DFT results

Q: What does PBEsol give for ordered Sc₀.₅Al₀.₅N [R-3m, #166]?
A: The formation energy is -1.67 eV atom⁻¹.

Task: estimate the r²SCAN+rVV10 result for orthorhombic TaLaO₄ (+3.6% shear, axes [100] and [010]) (remark: doubtful).
Answer: hole conductivity effective mass (directional harmonic mean) 2.801 m0

Q: What does LDA (VWN) give for TiSe₂ [P-3m1, #164] (in the unit cell of HfSe₂)?
A: The mean Fermi velocity ⟨vF⟩ is 2.707 10⁵ m/s.

Q: What does MACE-MPA-0 (machine-learned potential) give for ScInAg₂O₄ [P-3m1, #164]?
A: The Voigt–Reuss–Hill shear modulus is 34.15 GPa, the E_VRH is 92.62 GPa, the C11 is 164.1 GPa, the C12 is 59.60 GPa, the C13 is 66.77 GPa and the C33 is 282.2 GPa.

Q: What does SevenNet-l3i5 (machine-learned potential) give for CsCl-type AgLi?
A: The formation energy is -0.22 eV atom⁻¹.

Task: estimate the HSE06 result for an isolated sheet of ordered Sn₀.₇₅Ge₀.₂₅S₂ (uniaxial strain of +1% parallel to the shortest primitive vector).
Answer: computed Eg 2.04 eV

Q: What does r2SCAN give for Zn₂CdO₃ [P3m1, #156]?
A: The formation energy is -1.45 eV atom⁻¹.

Q: What does r2SCAN give for hexagonal CrSi₂ (+2.4% [0001] uniaxial strain)?
A: The lowest ω_opt(Γ) (< 0 if imaginary) is 209.1 cm^-1.

Q: What does PBEsol give for an isolated sheet of ReMoS₂Se₂?
A: The a is 3.139 Å, the unit-cell parameter b is 5.547 Å, the mean nearest-neighbor separation is 2.420 Å, the out-of-plane distance between the outermost atoms is 3.433 Å, the shortest center-to-vertex distance in the S coordination polyhedron is 2.356 Å and the distance from S to its farthest first-shell neighbor is 2.442 Å.

Task: estimate the revTPSS result for ordered W₀.₅Mo₀.₅O₃ [P2₁/m, #11] (remark: doubtful: it includes the strain energy of another functional's geometry).
Answer: formation energy -1.85 eV atom⁻¹

Q: What does PBE give for ordered Hg₀.₂₅Zn₀.₇₅S [P3m1, #156] (+1.5% (0001) biaxial strain)?
A: The computed smallest direct gap is 0.821 eV.

Task: estimate the r2SCAN result for a sheet of SbI3 (-1.6% biaxial strain in its plane).
Answer: E_vac − E_VBM 6.29 eV

Q: What does PBEsol give for cubic double perovskite WMgBa₂O₆ (-0.8% (001) biaxial strain) (remark: without LO-TO splitting)?
A: The highest Γ-point phonon frequency is 817 cm^-1.
In the lab, unstrained WMgBa2O6 (Fm-3m) shows a highest zone-centre phonon of 812 cm⁻¹ (powder, Raman).

Q: What does PBE+D3(BJ) give for ordered In₀.₅Ga₀.₅P₀.₅Sb₀.₅ [Pmm2, #25]?
A: The volume per atom is 27.0 A^3/atom.

Q: What does PBEsol give for TiSiO₄ [P6₃, #173] (in the unit cell of GeSiO₄)?
A: The mean nearest-neighbor separation is 1.641 Å.

Q: What does PET-OMAD-S (machine-learned potential) give for Nb₂VCN₂ [P3m1, #156] (remark: without LO-TO splitting)?
A: The highest Γ-point phonon frequency is 664 cm^-1.

Q: What does PET-OMat-S (machine-learned potential) give for LuSc2N3 [P-3m1]?
A: The C44 is 141.5 GPa.

Task: estimate the HSE06 result for LiKSe [P4/nmm, #129] (+0.8% [100] uniaxial strain).
Answer: computed smallest direct gap 3.641 eV

Q: What does MACE-MPA-0 (machine-learned potential) give for AlSb [Pa-3]?
A: The volume per atom is 27.8 A^3/atom.
In the lab, AlSb (F-43m) shows a volume of 28.86 Å³/atom (diffraction).

Task: estimate the CHGNet 0.3.0 (machine-learned potential) result for CuPt-ordered In₀.₅Ga₀.₅Sb (remark: without LO-TO splitting).
Answer: highest Γ-point phonon frequency 147 cm^-1

Q: What does r²SCAN+D3(BJ) give for TaPtTe4 [P2/m]?
A: The volume per atom is 27.5 A^3/atom.

Task: estimate the PBEsol result for Co3Pd [C2/m].
Answer: a 8.793 Å, unit-cell parameter b 5.101 Å, c lattice constant 4.368 Å, crystal density 10.17 g/cm³, mean nearest-neighbor separation 2.440 Å and ∠(a, c) of the conventional cell 109.2 °

Task: estimate the GFN1-xTB (tight binding) result for PbSi₅N₈ [Pm, #6] (remark: doubtful).
Answer: effective mass of electrons 1.61 m0

Task: estimate the PBE+D3(BJ) result for NbGaS₄ [P2/m, #10] (-1.5% (100) biaxial strain).
Answer: distance from Ga to its farthest first-shell neighbor 2.622 Å and εzz (z normal to the (100) plane) 0.811 %